compound & symmetry & case & lab value & functional & remark & result \\
\hline
argutite (GeO2) & - & (100) slab, 13.3 Å film & bulk GeO2 (rutile, P42/mnm): band gap 4.68 eV & PBE+D3(BJ) & - & computed band gap E_g 2.05 eV \\
RuCuAl4 & P21/m, #11 & (100) slab, 4.1 Å film & - & DFT-PBE & doubtful: it includes the strain energy of another functional's geometry & surface energy σ 1.50 J/m^2 \\
Ti2SnN3Br & P4/mmm & neutral N vacancy (5-fold site), 28-atom cell, from the pure elements & - & revPBE & doubtful: it includes the strain energy of another functional's geometry & defect formation enthalpy ΔH_f 1.37 eV \\
ordered Hf0.75Zr0.25C & R-3m, #166 & Mo incorporated on the Hf sublattice (MoHf) (site 2 of 2), 1 in 12 & - & DFT-PBE & - & ΔE_sub 2.03 eV \\
InN & F-43m & (110) surface, 5.4 Å film & bulk InN (zincblende, F-43m): band gap 0.61 eV (direct) & DFT-HSE06 & - & computed band gap E_g 1.34 eV \\
SnSi4C3Ge2 & Cm, #8 & - & - & DFT-PBEsol & - & near-Fermi-level density of states (DOS, window half-width ≈ 0.4 eV) 0.175 states/eV per atom \\
Ti3Co3Ge2Si & P-62m, #189 & - & - & DFT-PBE & doubtful: it includes the strain energy of another functional's geometry & formation enthalpy -0.65 eV per atom \\
HfNBr & Pmmn, #59 & nanosheet, 2 layers & - & HSE06@PBE & - & IP 6.81 eV \\
ScAlO3 & R3c & Pb substituting for Al, 12.5% Pb & - & DFT-r2SCAN & - & total magnetization of the cell 1 Bohr magnetons; max. atomic spin moment m_s 0.267 Bohr magnetons \\
alpha-SrSi2 & - & Ge incorporated on the Si sublattice (GeSi), 1 in 16 & undoped SrSi2 (P4132): band gap 0.04 eV (infrared optical conductivity) & PBE0+D3(BJ) & - & computed largest eigenvalue gap in the neighborhood of the Fermi level 0.595 eV; computed ε(lowest unoccupied) − ε(highest occupied) 0.595 eV \\
Fe2P-type Pd2Ge & - & (10-10) slab, 17.3 Å film & - & DFT-PBEsol & - & near-Fermi-level density of states (DOS, window half-width ≈ 0.2 eV) 0.265 states/eV per atom \\
ordered Hf0.5Ti0.5S2 & Pc, #7 & - & - & DFT-PBE & - & average volume per atom 19.4 Å³/atom \\
zincblende GaN & - & (110) slab, 11.1 Å film & GaN (P63mc): ionisation energy 7.5 eV (p-type; sum of electron affinity and band gap) & DFT-PBEsol & - & IP 5.81 eV \\
SnGeS2Se2 & Pm, #6 & - & - & PBE+D3 & doubtful: the gap is so narrow that the bands may be inverted & effective mass of electrons 0.41 mₑ \\
gamma-CuCl & - & (110) slab, 13.4 Å film & bulk CuCl (sphalerite, F-43m): band gap 3.4 eV (4.2 K, direct) & HSEsol & doubtful: the cells may differ in a second way, such as a distortion that only some of them made, so their differences needn't come from the stated change & computed band gap E_g 2.50 eV \\
MgCuAs & P4/nmm, #129 & - & volume 16.31 Å³/atom (diffraction) & PET-MAD-S 1.6 (machine-learned potential) & - & average volume per atom 16.3 Å³/atom \\
TiPtS4 & P-3m1, #164 & neutral Pt-site vacancy (VPt), 24-atom cell & - & PBE+D3(BJ) & - & mean radial displacement of the defect's first coordination shell (positive outward) -0.129 Å; greatest distance moved by any host atom 0.631 Å \\
TaWC & P3m1, #156 & - & - & DFT-PBEsol & - & unit cell dimension a 3.073 Å; c-axis length 4.739 Å \\
MgO & Fm-3m & - & band gap 7.8 eV (magnesia) & PBE+D3(BJ) & - & computed band gap E_g 4.48 eV \\
wurtzite AlP & P63mc, #186 & neutral P interstitial (P_i), 36-atom cell & - & DFT-PBE & doubtful & total magnetization of the cell 0.499 Bohr magnetons; max. atomic spin moment m_s 0.069 Bohr magnetons \\
Bi2Sb4Se6Te3 & C2/m, #12 & nanosheet, 1 layer & - & PBE+D3(BJ) & - & electron affinity χ 4.63 eV \\
KAlF4 & P4/mbm & - & a = 5.043, c = 6.157 Å (diffraction) & DFT-PBEsol & - & unit cell dimension a 5.059 Å; c-axis length 6.193 Å; mass density 2.976 g cm⁻³; average nearest-neighbor distance ⟨d_NN⟩ 1.979 Å; K–neighbour distance averaged over the 8 closest atoms 2.849 Å \\
CdFe3O4 & Fmmm, #69 & - & - & DFT-PBE & not the ground state & Cd–neighbour distance averaged over the 4 closest atoms 2.343 Å \\
CsGaS2-mC16 & - & (001) slab, 13.8 Å film & - & HSE06@PBE & - & computed minimum direct energy gap 3.679 eV \\
Li2SnF6 & P-31m & (10-10) surface, 17.5 Å film & - & DFT-PBEsol & doubtful: it includes the strain energy of another functional's geometry & surface energy σ 0.29 J/m^2 \\
Hf2ZrTiO8 & C222, #21 & - & - & DFT-PBE & - & mean high-frequency relative permittivity 4.747; mean long-wavelength refractive index 2.179 \\
Mg3Zn2CdTe6 & P31m, #157 & - & - & RPBE+D3 & - & effective mass of electrons 0.13 mₑ \\
Ag2InSn & P4/mmm & - & - & DFT-r2SCAN & doubtful: it includes the strain energy of another functional's geometry & formation enthalpy 0.09 eV per atom \\
NbWTe2S2 & - & nanosheet & - & PET-OMAD-S (machine-learned potential) & - & enthalpy of mixing from the two-dimensional end members NbWS4 and NbWTe4 of the same structure type -14.13 meV/atom \\
Sc5N4P & I4/m & (001) surface, 7.1 Å film & - & MACE-MPA-0 (machine-learned potential) & - & surface energy σ 1.02 J/m^2 \\
GeBiSbTe4 & R3m, #160 & nanosheet, 1 layer & - & vdW-DF-C09 & doubtful & IP 5.09 eV \\
ordered AlSb0.75As0.25 & P-43m, #215 & neutral As interstitial (As_i), 32-atom cell & - & DFT-PBEsol & doubtful: the moment doesn't fit the electron count, so bands are partly filled on this k-mesh & computed largest eigenvalue gap in the neighborhood of the Fermi level 0.502 eV; computed ε(lowest unoccupied) − ε(highest occupied) 0.000 eV \\